{"formula": "ReW₃S₈", "sg": "Pmm2, No. 25", "xc": "r²SCAN+D3(BJ)-ATM", "computed energy gap [eV]": 0.0}
{"formula": "Cd₄S₃Te", "sg": "P3m1, No. 156", "xc": "PBEsol0", "computed energy gap [eV]": 1.1}
{"formula": "orthorhombic ZnGeN2", "sg": "Pna21", "case": "-1.5% uniaxial strain along [010]", "measured": "unstrained ZnGeN2 (Pna21): band gap 3.2 eV (powder, diffuse reflectance at room temperature)", "xc": "DFT-LDA", "computed energy gap [eV]": 1.8}
{"formula": "In3AlN2P2", "sg": "P3m1", "case": "on the lattice of Ga3AlN2P2", "xc": "GGA-PBEsol", "computed energy gap [eV]": 0.0}
{"formula": "In5P3As2", "sg": "Cm", "measured": "In5P3As2 (alloy, F-43m): band gap 0.93 eV (film, 4 K, photoluminescence)", "xc": "HSE06 hybrid DFT", "computed energy gap [eV]": 1.0}
{"formula": "HfTlCsF₆", "sg": "P3m1, No. 156", "xc": "HSE06@PBE", "computed energy gap [eV]": 7.2}
{"formula": "zinc-blende CuCl", "sg": "F-43m", "case": "-0.75% biaxial strain in the (110) plane", "measured": "unstrained CuCl (F-43m): band gap 3.4 eV", "xc": "HSE06 hybrid DFT", "computed energy gap [eV]": 2.3}
{"formula": "AgPt", "sg": "Pm3̄m, No. 221", "xc": "TPSS", "computed energy gap [eV]": 0.0}